Calculated properties

Within DFT-r2SCAN, In₄As₃PS₈Se₈ (space group No. 5) is found to have a mean distance from P to its 4 nearest neighbours of 2.129 Å and a mean distance from As to its 4 nearest neighbours of 2.254 Å.
Within r²SCAN+SOC, Ga substituting for C in NaHCN2 (space group Pbcm) (1 in 8) is found to have a calculated gap between filled and empty levels of 1.388 eV.
Within rVV10, an I_S center (site 2 of 3) in Re₂S₃Te (space group No. 2) (1 in 18) is found to have a calculated widest gap near the Fermi level of 0.578 eV and a calculated gap between filled and empty levels of 0.159 eV.
Within PET-OMat-S (machine-learned potential), a (010)-oriented LaPdCuSn₂ surface (space group No. 11) (11.1 Å film) is found to have a surface energy of 0.87 J/m2.
Within PBEsol+DMFT, a 2D slab of Co₂AsTe₂ (space group No. 194) (4 layers) is found to have a largest lasting moment of a d shell in the paramagnet of 0.107 μB, a largest instantaneous moment of a d shell of 1.352 μB and a mass enhancement of the quasiparticles of 1.250.
A neutral As vacancy in SrRu2GeAs (space group I4mm) (25-atom cell) was studied in HSE03, where its density of states within about 0.4 eV of the Fermi level equals 0.384 states/eV per atom.
Within r²SCAN+D3(BJ), the (100) surface of Cs2MoOBr5 (space group I4mm) (7.5 Å film) is found to have an ionization potential of 6.00 eV.
Within DFT-r2SCAN, MnSb₂O₆ (space group No. 162) is found to have a lattice constant a of 5.216 Å and a lattice constant c of 4.639 Å. When it is measured, a = 5.207, c = 4.663 Å (298 K, diffraction).
Au₃Cu₂ (space group No. 69) was studied in SevenNet-0 (machine-learned potential), where its shear modulus (Hill average) equals 20.25 GPa, its Young's modulus (Hill average) equals 57.97 GPa, its Poisson's ratio (Hill average) equals 0.431, its longitudinal speed of sound in a polycrystal equals 3.315 km/s, its transverse speed of sound in a polycrystal equals 1.153 km/s and its elastic Debye temperature equals 156.0 K.
Within DFT-HSE06, a Cd_Al center in Y₃Zn₉Al₂ (space group No. 12) (1 in 4) is found to have a density of states within about 0.4 eV of the Fermi level of 0.370 states/eV per atom.
BaHBr₂ (space group No. 6) was studied in PET-OMAD-S+D3(BJ) (machine-learned potential), where its volume equals 27.5 Å³/atom.
Within PET-OMat-S (machine-learned potential), a neutral H interstitial in AgCu2AsS4 (space group I-42m) (40-atom cell, from the pure elements) is found to have a formation energy of 0.60 eV.
a (100)-oriented Zr₃Ta₂C₅ surface (space group No. 12) (9.3 Å film) was studied in HSEsol (remark: doubtful: it includes the strain energy of another functional's geometry), where its surface energy equals 4.67 J/m2.
Within evGW0@r²SCAN, LiSr₂SiO₄F (space group No. 11) is found to have a calculated widest gap near the Fermi level of 7.817 eV and a calculated gap between filled and empty levels of 7.817 eV.
A neutral V_In center (site 3 of 4) in ScIn₄GaN₆ (space group No. 8) (36-atom cell) was studied in DFT-PBEsol, where its net spin moment of the cell equals 3 μB and its largest spin moment on one atom equals 0.600 μB.
Within MS-PBEl, the (010) surface of Sc3NiZn2 (space group Cmmm) (6.9 Å film) is found to have a density of states within about 0.2 eV of the Fermi level of 1.114 states/eV per atom.
a (110)-oriented MnP-type PdGe surface (space group No. 62) (9.1 Å film) was studied in HISS, where its work function equals 4.51 eV.
Within PET-OMAD-S (machine-learned potential), Ca₄Al₂N (space group No. 141) is found to have a volume of 23.2 Å³/atom.
SrBi₂HfSO₅ (space group No. 1) was studied in AM05 (remark: doubtful: it includes the strain energy of another functional's geometry), where its energy of mixing from SrBi2HfO6 and SrBi2HfS6 in the R3 structure equals 7.959 meV/atom.
Within DFT-r2SCAN, Cr substituting for Ti in tetragonal PbTiO3 (space group P4mm) (1 in 8) is found to have a net spin moment of the cell of 2 μB.
Within BLYP, a (11-20)-cut slab of TiSe (about 8 Å thick, with Te for the outermost Se) is found to have a calculated band gap of 0.00 eV.
A neutral Hg-on-Zn antisite in CdHg2ZnTe4 (space group R3m) (32-atom cell) was studied in DFT-r2SCAN, where its mean outward shift of the defect site's first shell of neighbours equals 0.134 Å and its largest shift of a host atom equals 0.154 Å.
Within BEEF-vdW, a (010)-cut slab of MoRuNi (about 8 Å thick (on the ordered crystal's own axes), with Ir for the outermost Ni) is found to have a work function of 5.24 eV.
BaFe₂P₂O₈ (space group No. 148) was studied in vdW-DF-cx (remark: doubtful: it includes the strain energy of another functional's geometry), where its formation energy equals -2.27 eV/atom.